Simulation summary

According to DFT (PBEsol), Ni5Lu in P6/mmm has an average volume per atom of 12.7 Å³/atom. When it is measured, the volume is 13.39 Å³/atom (diffraction). According to WC, PbCdO2 in P4mm (under 3 GPa) has a calculated E_g of 1.25 eV. According to DFT (PBE), Ta3Fe3S8 in R-3m (on the lattice of Ru3Fe3S8) (remark: doubtful) has a mean nearest-neighbour (NN) spacing of 2.200 Å and a Ta-site bond length averaged over the 6 nearest neighbours of 2.445 Å. According to PW91, mercuric fluoride in Fm-3m (remark: without LO-TO splitting) has a highest phonon wavenumber at q = 0 (without LO–TO splitting) of 231 cm^-1. According to WC, AlScInLuO6 in R3 has a calculated smallest direct gap of 3.579 eV. According to SevenNet-0 (machine-learned potential), Sn2Sb2Se5 in Cm has a formation enthalpy of -0.32 eV atom⁻¹. Experimentally, Sn2Sb2Se5 (phase not stated) has a formation enthalpy of -338.6 kJ/mol, or -0.3899 eV/atom (298 K, EMF). At the DFT (LDA) level, Ru9Re in P-6m2 shows a density of states within about 0.2 eV of the Fermi energy of 0.780 states/eV per atom. At the revTPSS level, Sn4KP3O12 in R3c ((0001) biaxial strain, ε_∥ = +2.4%, ε_⊥ = 0) (remark: doubtful: the cells may differ in a second way, such as a distortion that only some of them made, so their differences needn't come from the stated change) shows a hole effective mass (harmonic mean over directions) of 2.310 m_0. At the SevenNet-l3i5 (machine-learned potential) level, NbFe3 in Fm-3m (remark: without LO-TO splitting) shows a highest phonon wavenumber at q = 0 (without LO–TO splitting) of 253 cm^-1. According to PBE+rVV10L, a free-standing 2D crystal of MoWS2Se2 (remark: doubtful) has an ionization potential of 5.35 eV. At the DFT (PBE) level, TaWMoAsP2 in Cm (remark: doubtful: it includes the strain energy of another functional's geometry) shows a formation enthalpy of -0.47 eV atom⁻¹. At the DFT (PBEsol) level, Ru3Cu in Pmm2 shows a density of 11.73 g/cm³, a mean nearest-neighbour (NN) spacing of 2.574 Å, a length of lattice vector a of 2.688 Å, a lattice parameter b of 4.206 Å, a unit-cell edge length c of 4.591 Å and a Cu-site bond length averaged over the 12 nearest neighbours of 2.632 Å. At the DFT (PBE) level, RuNi3Si2 in P-3m1 (remark: doubtful: the average over energy may be far from the value at the Fermi level itself, and can even change the other way) shows a density of states within about 0.2 eV of the Fermi energy of 0.587 states/eV per atom. According to DFT (PBE), ordered Mg0.2Zn0.8S in R3m (under biaxial strain of +0.5% in the (0001) plane) has a perpendicular strain ε_⊥ along the (0001) normal of -0.305 %. At the PBE0 level, β-CrPO4 in Cmcm (-1.5% biaxial strain in the (001) plane) (remark: not the ground state) shows a calculated E_g of 4.42 eV. According to DFT (r2SCAN), CdPt3 in Pm-3m has a bulk modulus B of 211 GPa. According to DFT (PBEsol), CdBi2O4 in I4/mmm (under 4 GPa) has an average volume per atom of 14.5 Å³/atom. Measurements on CdBi2O4 (I41/amd) at ambient pressure find a volume of 17.49 Å³/atom (293 K, diffraction). At the vdW-DF level, Sr2CuO4 in I4/mmm (+3% uniaxial strain along [001]) (remark: doubtful) shows a density of states within about 0.2 eV of the Fermi energy of 0.627 states/eV per atom. According to DFT (r2SCAN), delta-SnAu in P63/mmc has a Θ_D (elastic) of 167.4 K. According to AM05, ReWO6 in P4/mmm has an average volume per atom of 13.5 Å³/atom. At the MACE-MPA-0 (machine-learned potential) level, Nb2LaKO6 in P4/mmm ((100) biaxial strain, ε_∥ = +1%, ε_⊥ = 0) shows a strain energy per atom of 3.440 meV/atom and a mean in-plane stress σ_∥ (positive = tensile) of 3.968 GPa. According to PET-OMAD-S (machine-learned potential), Al3As2Sb in I-4m2 ((001) biaxial strain, ε_∥ = +2%, ε_⊥ = 0) has a strain energy per atom of 7.972 meV/atom and a mean in-plane stress σ_∥ (positive = tensile) of 2.462 GPa. According to PBE+U, Eu4Au9Hg13 in P-6m2 has a formation enthalpy of -0.30 eV atom⁻¹. At the DFT (PBE) level, 4H-silicon carbide (under biaxial strain of +0.8% in the (11-20) plane) shows an electron effective mass of 0.35 m_0. In the lab, unstrained SiC (4H, P63mc) shows an electron mass of 0.36 m_e (300 K).